Q: What does HSE give for SrHN in Cmcm?
A: The calculated width of the largest electronic gap close to E_F is 2.383 eV and the calculated electronic gap between occupied and empty levels is 2.383 eV.

Q: What does AM05 give for aluminum at the molybdenum position in powellite (MoCaO₄) (x_Al = 25%)?
A: The calculated width of the largest electronic gap close to E_F is 2.902 eV and the calculated electronic gap between occupied and empty levels is 0.058 eV.
Experimentally, undoped MoCaO4 (I41/a) has a band gap of 3.87 eV (powder, optical band gap).

Task: estimate the HSE result for a neutral vacancy on the oxygen sublattice (4-fold site) in HfLi₂TeO₆ in R3 (supercell of 70 atoms).
Answer: calculated width of the largest electronic gap close to E_F 3.787 eV and calculated electronic gap between occupied and empty levels 3.787 eV
Measurements on undoped HfLi2TeO6 (R3) find a band gap of 3.98 eV (powder).

Task: estimate the r²SCAN result for a neutral N vacancy (site 5 of 8) in Sc3In3Ga2N8 in Cm (48-atom cell).
Answer: calculated width of the largest electronic gap close to E_F 1.196 eV and calculated electronic gap between occupied and empty levels 0.000 eV

Task: estimate the r2SCAN50 result for a neutral vacancy on the selenium sublattice in Zn₂CdSSe₂ in I-4m2 (supercell of 30 atoms).
Answer: calculated width of the largest electronic gap close to E_F 4.561 eV and calculated electronic gap between occupied and empty levels 4.561 eV

Task: estimate the HSE result for Sr₂BN₂F in Pnma.
Answer: calculated width of the largest electronic gap close to E_F 3.741 eV and calculated electronic gap between occupied and empty levels 3.741 eV

Q: What does HSE give for sulfur at the oxygen position (site 1 of 4) in wadsleyite-type Zn₂SiO₄ (substitution level 1/16)?
A: The calculated width of the largest electronic gap close to E_F is 3.478 eV and the calculated electronic gap between occupied and empty levels is 3.478 eV.
As measured, undoped Zn2SiO4 (willemite, R-3) has a band gap of 5.4 eV.

Q: What does HSEsol give for a neutral Te vacancy (site 2 of 8) in WMo2VTe8 in P3m1 (36-atom cell)?
A: The calculated width of the largest electronic gap close to E_F is 0.385 eV, the calculated electronic gap between occupied and empty levels is 0.385 eV, the net magnetic moment of the simulation cell (spin only) is 5 μB and the highest spin magnetic moment among all atomic sites is 1.435 μB.

Task: estimate the HISS result for chlorine at the selenium position (site 4 of 4) in Se₂F in P1 (x_Cl = 4.17%) (remark: doubtful).
Answer: calculated width of the largest electronic gap close to E_F 1.205 eV

Q: What does HSE give for As substituting for Sb in Zr2Pt2GaSb in Fdd2 (1 in 4)?
A: The calculated width of the largest electronic gap close to E_F is 1.438 eV and the calculated electronic gap between occupied and empty levels is 1.438 eV.

Q: What does HSE give for Rb2SnSb2 in Ibam?
A: The calculated width of the largest electronic gap close to E_F is 1.201 eV and the calculated electronic gap between occupied and empty levels is 1.201 eV.

Q: What does HSE give for a neutral vacancy on the indium sublattice (site 4 of 4) in Al₃GaIn₄P₈ in Pm (supercell of 32 atoms)?
A: The calculated width of the largest electronic gap close to E_F is 1.591 eV and the calculated electronic gap between occupied and empty levels is 0.000 eV.

Task: estimate the HSE result for CdMgSeTe in R3m.
Answer: calculated width of the largest electronic gap close to E_F 1.811 eV and calculated electronic gap between occupied and empty levels 1.811 eV

Task: estimate the HSE result for a neutral vacancy on the chlorine sublattice in AcOCl in P4/nmm (supercell of 24 atoms).
Answer: calculated width of the largest electronic gap close to E_F 3.830 eV, calculated electronic gap between occupied and empty levels 1.006 eV, net magnetic moment of the simulation cell (spin only) 1 μB and highest spin magnetic moment among all atomic sites 0.026 μB

Q: What does HSE give for a neutral vacancy on the indium sublattice (site 5 of 5) in ordered InAs₀.₇₅Sb₀.₂₅ in P1 (supercell of 32 atoms)?
A: The calculated width of the largest electronic gap close to E_F is 0.342 eV.

Q: What does HSE give for arsenic at the selenium position (site 1 of 3) in Zn₇S₄Se₃ in R3m (substitution level 1/9)?
A: The calculated width of the largest electronic gap close to E_F is 2.030 eV and the calculated electronic gap between occupied and empty levels is 0.000 eV.

Task: estimate the GGA-PBEsol result for titanium at the lithium position (site 2 of 2) in hexagonal LiO in P6₃/mmc (substitution level 1/16).
Answer: calculated width of the largest electronic gap close to E_F 1.927 eV and calculated electronic gap between occupied and empty levels 0.000 eV
When undoped LiO (P63/mmc) is measured, the optical gap is 3.0 eV (powder, 295 K, UV/Vis diffuse reflectance).

Task: estimate the HSE result for a neutral gallium interstitial in Al₂Ga₃ScN₆ in R3 (supercell of 48 atoms).
Answer: calculated width of the largest electronic gap close to E_F 1.486 eV, calculated electronic gap between occupied and empty levels 0.300 eV, net magnetic moment of the simulation cell (spin only) 1 μB and highest spin magnetic moment among all atomic sites 0.072 μB

Q: What does HSE give for a neutral vacancy on the scandium sublattice (site 2 of 4) in ScYN₂ in Pmm2 (supercell of 32 atoms) (remark: doubtful: the moment doesn't fit the electron count, so bands are partly filled on this k-mesh)?
A: The calculated width of the largest electronic gap close to E_F is 0.584 eV, the calculated electronic gap between occupied and empty levels is 0.000 eV, the net magnetic moment of the simulation cell (spin only) is 1.75 μB and the highest spin magnetic moment among all atomic sites is 0.379 μB.

Task: estimate the DFT-LDA result for a free-standing 2D crystal of PbIn₂F₄.
Answer: calculated width of the largest electronic gap close to E_F 2.821 eV and calculated electronic gap between occupied and empty levels 2.821 eV

Q: What does HSE give for a neutral Al vacancy (next to 2 As and 2 Sb) in In3Al3As2Sb4 in Cm (36-atom cell)?
A: The calculated width of the largest electronic gap close to E_F is 0.710 eV and the calculated electronic gap between occupied and empty levels is 0.000 eV.

Task: estimate the WC result for chlorine at the oxygen position (site 1 of 3) in TaGaBaO₅ in C2/c (substitution level 1/20).
Answer: calculated width of the largest electronic gap close to E_F 3.269 eV and calculated electronic gap between occupied and empty levels 0.000 eV

Q: What does r²SCAN give for a neutral vacancy on the oxygen sublattice in GaCd₂NaO₄ in I-42m (supercell of 40 atoms)?
A: The calculated width of the largest electronic gap close to E_F is 1.658 eV and the calculated electronic gap between occupied and empty levels is 1.658 eV.

Task: estimate the HISS result for ordered GeS₁.₅Se₀.₅ in Cm.
Answer: calculated width of the largest electronic gap close to E_F 3.131 eV and calculated electronic gap between occupied and empty levels 3.131 eV